DFT results

HSEsol gives InGaTe2 [P63mc] a calculated smallest direct gap of 0.744 eV.
HSE06@PBE gives SnBi4Te7 [P-3m1] (+1.5% biaxial strain in the (0001) plane) (remark: doubtful: the step to a band edge, which was taken from another method's bands, may not hold here) a calculated band gap of 0.46 eV.
DFT (PBE) predicts that Mg6CoNi2 [P2] (+2% (001) biaxial strain, out-of-plane dimension fixed) has a net magnetic moment of 0.12 μB per atom.
PW91 gives hcp Fe (remark: doubtful) a volume of 10.3 Å³ per atom. In experiments on Fe (Im-3m), the volume is 11.78 Å³/atom (298 K, diffraction).
rSCAN gives CuGeO2 [P4/nmm] a calculated band gap of 0.00 eV.
PBE+D3(BJ) gives laffittite (AgHgAsS3) (+1% (001) biaxial strain) a mean electron effective mass of 0.50 electron masses.
PET-MAD-S 1.6 (machine-learned potential) gives NaZrAl4 [Pm] (remark: without LO-TO splitting) a highest zone-center phonon frequency of 340 cm⁻¹.
DFT (PBEsol) predicts that high quartz (SiO2) (at a pressure of 4 GPa) has an enthalpy relative to the P41212 structure of 18.61 meV/atom.
DFT-LDA predicts that TiF2Cl2 [Cmmm] (+1% biaxial strain in the (010) plane, other dimensions held) has a calculated band gap of 1.08 eV.
DFT (PBEsol) gives MnFe5 [P-3m1] (+1.5% (0001) biaxial strain, out-of-plane dimension fixed) (remark: doubtful) an energy relative to the unstrained cell of 8.178 meV/atom.
r2SCAN meta-GGA gives Ge3SiO8 [P2/m] (+1% biaxial strain in the (100) plane) a mean electron effective mass of 0.30 electron masses.
DFT (PBE) predicts that Si2CGe [P-4m2] (remark: without LO-TO splitting) has a highest zone-center phonon frequency of 608 cm⁻¹.
DFT (PBE) gives VNbO4 [Cmmm] (+2% [010] uniaxial strain) a calculated band gap of 0.00 eV.
HSE06 hybrid DFT gives SrTiO3 [I4/mcm] (lattice parameters set to SrZrO3 values) a calculated band gap of 2.85 eV. In experiments on unstrained SrTiO3 (perovskite, I4/mcm), the band gap is 3.26 eV (single crystal, 3 K, optical absorption).
DFT (PBE) predicts that Y2Sc2InN5 [R3m] has a lattice constant a of 3.349 Å, a lattice constant c of 40.47 Å, a density of 5.737 g/cm³, a mean distance to the nearest neighbour of 2.338 Å, a shortest distance from Sc to its first shell of neighbours of 2.277 Å and a longest distance from Sc to its first shell of neighbours of 2.332 Å.
DFT (PBE) gives Li4Cl3Br [Cmmm] (-1% uniaxial strain along [100]) a lattice constant a of 7.338 Å, a lattice constant b of 10.52 Å, a lattice constant c of 3.711 Å, a density of 2.482 g/cm³, a mean distance to the nearest neighbour of 2.592 Å and a shortest distance from Cl to its first shell of neighbours of 2.562 Å.
DFT (PBE) gives Ta3VS10 [P4mm] (at a pressure of 1 GPa) a calculated band gap of 0.00 eV.
DFT (PBEsol) gives Hf3Zr2C4N [R3m] a density of states within about 0.2 eV of the Fermi level of 0.161 states/eV per atom.
PBE+D3(BJ) predicts that WSSe [P-6m2] has a lattice constant a of 3.214 Å, a lattice constant c of 12.47 Å, a density of 8.780 g/cm³, a mean distance to the nearest neighbour of 2.473 Å, a shortest distance from S to its first shell of neighbours of 2.421 Å and a longest distance from S to its first shell of neighbours of 2.421 Å.
AM05 predicts that Cu3In2AlO6 [C2/m] has a formation energy of -1.33 eV per atom.
rVV10 predicts that ThZn2 [P6/mmm] has a volume of 22.0 Å³ per atom. Experimentally, it has a volume of 21.23 Å³/atom (diffraction).
PBE+U predicts that Ba3Ru2FeO9 [P63/mmc] has a lattice constant a of 5.782 Å and a lattice constant c of 14.07 Å. As measured, Ba3Ru2FeO9 (P63/mmc) has a = 5.726 Å.
r2SCAN meta-GGA predicts that PbGe [F-43m] has a volume of 32.0 Å³ per atom.
MACE-MPA-0 (machine-learned potential) predicts that NbWAl10 [P312] (remark: without LO-TO splitting) has a highest zone-center phonon frequency of 346 cm⁻¹.
DFT (PBE) gives VTiSi2 [Pmmm] a density of states within about 0.2 eV of the Fermi level of 0.698 states/eV per atom, a mean Fermi velocity of 3.629 10⁵ m/s, a shear modulus (Hill average) of 55.99 GPa, a Young's modulus (Hill average) of 148.9 GPa, a Poisson's ratio (Hill average) of 0.330 and a longitudinal speed of sound in a polycrystal of 6.880 km/s.
SevenNet-l3i5 (machine-learned potential) gives MgZnSe2 [P3m1] a lowest optical phonon at the zone centre (negative if imaginary) of 20.88 cm⁻¹.
PET-OMat-S (machine-learned potential) gives CoAuAs2S2 [P21] (+1.5% (010) biaxial strain) a volume of 17.6 Å³ per atom.
r2SCAN meta-GGA predicts that AgAuCrO3 [C2/c] has a largest spin moment on one atom of 2.760 μB.
PET-OMat-S (machine-learned potential) gives Zn2SSe [P3m1] (ordering with P3m1 symmetry, 12% of pairs unlike) an energy relative to the P63mc order of -0.547 meV/atom.
DFT (PBE) predicts that α-CsPbBr3 has a volume of 43.4 Å³ per atom. Measurements on it find a volume of 40.45 Å³/atom (diffraction).
WC predicts that KMnH3 [Pm-3m] (non-spin-polarized) (remark: doubtful: it includes the strain energy of another functional's geometry) has an energy relative to the ferromagnetic start of 1421 meV per Mn atom.
DFT (PBE) predicts that CsKO [F-43m] (-0.8% (111) biaxial strain) has a calculated smallest direct gap of 2.213 eV.